First-principles data

With DFT (PBE), we obtain for YOs3AlSi (P63/mmc) a density of 11.78 g/cm³, a mean distance to the nearest neighbour of 2.617 Å, a lattice constant a of 5.453 Å, a lattice constant c of 7.823 Å and a mean distance from the Os site to its 8 nearest neighbours of 2.618 Å.
Calculations on LiBiS3 (R-3c) with DFT (PBEsol) yield a density of 4.795 g/cm³, a mean distance to the nearest neighbour of 2.428 Å, a lattice constant a of 7.226 Å, a lattice constant c of 14.34 Å and a mean distance from the S site to its 3 nearest neighbours of 2.594 Å.
Calculations on ZrOS (I-4m2) with DFT (PBEsol) (remark: doubtful: the gap is so narrow that the bands may be inverted) yield a hole mass (harmonic mean over directions) of 0.790 m_e.
With PBE+U, we obtain for Eu3Cu3Bi4 (I-43d) a formation energy of -0.42 eV/atom.
With DFT (r2SCAN), we obtain for BaSrZr2O6 (Amm2) a calculated band gap of 3.75 eV.
With PET-OMat-S (machine-learned potential), we obtain for CsInCl4 (P42/nmc) (-0.75% isotropic strain within the (001) plane) an energy relative to the unstrained cell of 0.179 meV/atom and a mean in-plane stress, positive in tension of -0.096 GPa.
With DFT (PBE), we obtain for GaAlN2 (P3m1) (P3m1 order with 38% unlike pairs) an energy relative to the P3m1 order with 25% unlike pairs of 0.554 meV/atom.
With PET-OMAD-S (machine-learned potential), we obtain for BaPbZr2O6 (I4mm) (-1.6% isotropic strain within the (001) plane) an energy relative to the unstrained cell of 6.157 meV/atom and a mean in-plane stress, positive in tension of -4.171 GPa.
Calculations on AuNiSb2 (P-3m1) with DFT (PBE) yield a lattice constant a of 4.209 Å, a lattice constant c of 5.448 Å, a density of 9.917 g/cm³ and a mean distance to the nearest neighbour of 2.687 Å.
Calculations on alpha-SnO (P4/nmm) (started as Cmce) with vdW-DF yield an energy relative to the Cmc21 structure of -99.68 meV/atom.
Calculations on Sn3Si2C3 (Pm) with PET-MAD-S 1.6 (machine-learned potential) yield a lowest optical phonon at the zone centre (negative if imaginary) of 100.5 cm⁻¹.
Calculations on anatase-type zirconium oxide (fixed SnO2 cell) with DFT (LDA) (remark: without LO-TO splitting) yield a highest zone-center phonon of 670 cm-1. Experimentally, unstrained ZrO2 (monoclinic, P21/c) has a highest zone-centre phonon of 753 cm⁻¹ (powder, Raman spectroscopy).
Calculations on Fe2PtNi5 (Pmmm) with DFT (r2SCAN) yield a calculated band gap of 0.00 eV.
With DFT (PBE), we obtain for a sheet of WMoS4 (-0.75% biaxial strain in its plane) (remark: doubtful) an electron effective mass of 0.46 m_e.
With PBE+D3(BJ), we obtain for ZrSe2 (zirconium diselenide) (P-3m1) (-4.5% [11-20] uniaxial strain) a lowest optical phonon at the zone centre (negative if imaginary) of 112.1 cm⁻¹.
Calculations on Cs2TiF6 (caesium hexafluorotitanate) (P-3m1) with hybrid DFT (HSE06) yield a calculated band gap of 7.17 eV.
Calculations on ordered Zr0.75Hf0.25O2 (P-43m) with DFT (PBE) yield an electron effective mass of 1.21 m_e.
With GLLB-SC, we obtain for dolomite-type BaB2TiO6 (+3% [0001] uniaxial strain) a calculated smallest direct gap of 4.982 eV.
Calculations on PtNi3 (C2/m) (+0.5% [001] uniaxial strain) with MEAM (force field) yield a volume of 12.0 Å³/atom.
With DFT (r2SCAN), we obtain for BVO4 (I-4) (at p = 2 GPa) (remark: doubtful) a change in volume of -10.02 %.
With DFT (PBEsol), we obtain for a sheet of GaSe (gallium(II) selenide) (biaxial strain ε∥ = +1%) an ionization potential of 5.83 eV.
With MACE-MPA-0 (machine-learned potential), we obtain for LaAg5 (P6/mmm) a shear modulus (Hill average) of 26.23 GPa, a Young's modulus (Hill average) of 69.54 GPa, an elastic constant C11 of 103.8 GPa, an elastic constant C12 of 50.33 GPa, an elastic constant C13 of 43.63 GPa and an elastic constant C33 of 114.8 GPa.
With DFT (PBEsol), we obtain for KLaTi2O6 (P4/mmm) a volume of 11.8 Å³/atom.
Calculations on CaZn3O4 (Amm2) (-1% isotropic strain within the (010) plane) with DFT (r2SCAN) yield a volume of 13.6 Å³/atom.